First-principles data

Task: estimate the r2SCAN result for HfCoGe in Pnma.
Answer: mean atomic volume 15 Å^3/atom

Q: What does r2SCAN give for ZrAuIn in F-43m?
A: The modulus of elasticity in shear is 56 GPa and the modulus of elasticity in tension is 145 GPa.

Q: What does r2SCAN give for a (20-1)-oriented Nd2Rh4In3 surface in C2/m?
A: The E_vac − EF is 2.8 eV.

Q: What does r2SCAN give for FeCo4Al in P3m1?
A: The magnetic moment per atom is 1.6 μB/atom.

Task: estimate the the study of doping limits (r²SCAN, against HSE06's band edges) result for Ga2AlAsTe3 in Cm.
Answer: n-type pinning energy below the CBM 0.12 eV

Q: What does r²SCAN+rVV10 give for HfMoN in P4/nmm?
A: The mean atomic volume is 13 Å^3/atom.

Task: estimate the r2SCAN result for the (201) surface of Fe3NiSi in P213.
Answer: surface formation energy 2.3 J m⁻²

Q: What does r2SCAN give for NdAuGa3 in I4mm?
A: The formation energy is -0.7 eV atom⁻¹.

Task: estimate the r2SCAN result for a (001)-oriented Rh7Pt5 surface in C2/m.
Answer: r²SCAN adsorption energy of H -0.61 eV, CO adsorption energy using the regularized-restored SCAN (r²SCAN) functional -2.11 eV and r²SCAN adsorption energy difference ΔE_H − ΔE_CO 1.50 eV

Task: estimate the r2SCAN result for MgZrBi in P4/nmm.
Answer: modulus of elasticity in shear 20 GPa and modulus of elasticity in tension 55 GPa

Task: estimate the r2SCAN result for Ti3ZnB4 in Pmmm.
Answer: computed bandgap energy 0.0 eV

Task: estimate the r²SCAN+D4 result for Y3N2 in R-3m.
Answer: B0 102 GPa

Q: What does HSE06 give for K2(N3)Br in P4/mbm?
A: The computed bandgap energy is 5.0 eV.

Q: What does r2SCAN give for the (010) surface of Sr2Cu5Al5 in Amm2?
A: The r²SCAN adsorption energy of H is -0.767 eV.

Task: estimate the derived from HSE06, and from the study of doping limits (r²SCAN+rVV10, against HSE06's band edges) result for kesterite-type Cu2ZnSiTe4.
Answer: energy difference between the n-type and p-type doping limits 0.54 eV

Q: What does G0W0@r²SCAN give for TlBiO3 in R3c?
A: The computed G₀W₀ gap is 2.50 eV.

Task: estimate the r2SCAN result for H at an interstitial site (H_i) in Ca2Pt6Ge in C2/m.
Answer: interstitial hydrogen binding energy -0.02 eV, volume occupied by a single inserted H atom 3.7 Å^3 and total magnetic moment of the cell with one extra H atom relative to the pristine cell 0.00 Bohr magnetons

Q: What does HSE06 give for Ba2SiTe2Se2 in P2_1/m?
A: The computed bandgap energy is 2.3 eV.

Task: estimate the r2SCAN result for RhSe2 in Pnma.
Answer: modulus of elasticity in shear 48 GPa and modulus of elasticity in tension 125 GPa

Q: What does r2SCAN give for Rb2Se2O5 in P1?
A: The formation energy is -1.3 eV atom⁻¹.

Q: What does r2SCAN give for a (100)-oriented Hf7N8 surface in Fm-3m?
A: The surface formation energy is 1.6 J m⁻².

Q: What does PBEsol give for YWC2 in Pnma?
A: The B0 is 222 GPa.

Q: What does HSE06 give for BiInS2 in P2_1/m?
A: The computed smallest direct gap is 0.19 eV and the computed SOC-corrected band gap is 0.00 eV.

Q: What does HSE06 give for YBi2O4Cl in P4/mmm?
A: The computed smallest direct gap is 2.79 eV and the computed SOC-corrected band gap is 2.20 eV.
When it is measured, the band gap is 2.5 eV (powder, diffuse reflectance).

Task: estimate the the study of adsorption in HSE06 (starting from r²SCAN+rVV10's structures) result for a (010)-oriented Zn2TeS surface in Cm.
Answer: hybrid-DFT (HSE06) adsorption energy for *O 2.12 eV, hybrid-DFT (HSE06) adsorption energy for *S 0.69 eV and E_ads(O) − E_ads(S) (HSE06) 1.43 eV

Q: What does r²SCAN+rVV10 give for Cu4S3I in Pmn21?
A: The modulus of elasticity in shear is 18 GPa and the modulus of elasticity in tension is 50 GPa.

Task: estimate the r²SCAN+rVV10 result for Tl2Cu2GeSe4 in Ibam.
Answer: formation energy -0.3 eV atom⁻¹

Q: What does r2SCAN give for a neutral Mg vacancy in Mg3Ag6Ga in P21/m (Mg-rich)?
A: The E_form is 0.8 eV.

Q: What does BEEF-vdW, on RPBE's structures give for a (001)-oriented ScZrPb surface in P4/nmm?
A: The BEEF-vdW hydrogen adsorption energy E_ads is 0.34 eV.

Task: estimate the RPBE result for a (210)-oriented BiNiSe surface in P2_13 (spin-paired calculation).
Answer: surface formation energy 0.4 J m⁻²

Task: estimate the r²SCAN+rVV10 result for YCuTe2 in P2/m.
Answer: crystallographic density Dx 6.14 g/cc, signed distance to the hull of all other phases (positive above) 23 meV per atom and cohesive energy (E_coh) 4.41 eV atom⁻¹

Q: What does r2SCAN give for Mn4Co4GeSi3 in Pm?
A: The largest atomic magnetic moment is 3.44 Bohr magnetons, the saturation magnetization is 1.26 T, the spin polarization ratio at the Fermi energy (absolute value) is 41 % and the energy change from FM to the most stable non-FM ordering is 36 meV per magnetic atom.